Computed values

triclinic Zn₆Ge₃Se₅S₇ (space group #1)
functional: DFT-r2SCAN
calculated electronic band gap: 1.85 eV

tetragonal CuHfSi₂ (space group #129)
functional: DFT-r2SCAN
total magnetic moment per atom: 0.00 μB/atom

orthorhombic rubidium auride (space group #63), wavelength: 633, thickness: 10
functional: DFT-PBEsol
α_sol (flat surface): 68 %
T_vis (daylight, 10 nm thick film): 50 %
width of the photon-energy interval showing hyperbolic behaviour: 0.20 eV
polarised reflectance contrast ΔR at 633 nm: 30 points

hexagonal YKI₃ (space group #182)
functional: r2SCAN+rVV10, from the optical spectrum
ωp,intra: 1.94 eV

chervetite (lead pyrovanadate)
functional: r2SCAN+rVV10
mean atomic volume: 14.6 Å³/atom
experiment: volume 14.87 Å³/atom (diffraction)

rock-salt PbTe (space group Fm-3m)
functional: r2SCAN, of the electrons alone, at long wavelengths
birefringence δ: 0.000
n: 4.847
experiment: refractive index 5.8

Li2Br3(ClO4) (space group P2)
functional: r2SCAN+rVV10
enthalpy of formation: -0.70 eV atom⁻¹

tetragonal SrRbSb (space group #129)
functional: a fit to the RPA's screening (on r2SCAN's bands)
range-separation parameter of the model dielectric function: 1.05 Å⁻¹